ordered CdSe₀.₅Te₀.₅ in R3̄m, rhombohedral was studied in DFT-PBE (remark: without LO-TO splitting), where its top zone-centre optical mode equals 128 cm^-1.

B1 lead(II) telluride (-1.2% axial strain in the [001] direction) was studied in DFT-PBE (remark: without LO-TO splitting), where its top zone-centre optical mode equals 46 cm^-1. Measurements on unstrained PbTe (Fm-3m) find a highest zone-centre phonon of 31.69 cm⁻¹ (300 K, zone-centre TO phonon).

Within DFT-PBE, In2AlSbAs2 in I-4m2 (-1% biaxial strain in the (001) plane) (remark: without LO-TO splitting) is found to have a top zone-centre optical mode of 321 cm^-1.

α-sodium aluminium hydride (-3% isotropic strain within the (001) plane) was studied in DFT-PBE (remark: without LO-TO splitting), where its top zone-centre optical mode equals 1777 cm^-1. Experimentally, unstrained NaAlH4 (I41/a) has a highest zone-centre phonon of 1762 cm⁻¹ (Raman).

Within DFT-PBEsol, orthorhombic CaCl2 in Pnnm (-1% biaxial strain in the (100) plane) (remark: without LO-TO splitting) is found to have a top zone-centre optical mode of 250 cm^-1.

Within rev-vdW-DF2, bismuth(III) telluride (Bi₂Te₃) in R3̄m, rhombohedral (remark: without LO-TO splitting) is found to have a top zone-centre optical mode of 138 cm^-1. As measured, it has a highest zone-centre phonon of 134 cm⁻¹ (tetradymite, Raman spectroscopy).

zinc-blende beryllium sulphide in F4̄3m, cubic (-1% axial strain in the [001] direction) was studied in DFT-PBE (remark: without LO-TO splitting), where its top zone-centre optical mode equals 560 cm^-1.

Within PET-OMat-S (machine-learned potential), Ta4OsFe2Ir in R-3m (remark: without LO-TO splitting) is found to have a top zone-centre optical mode of 171 cm^-1.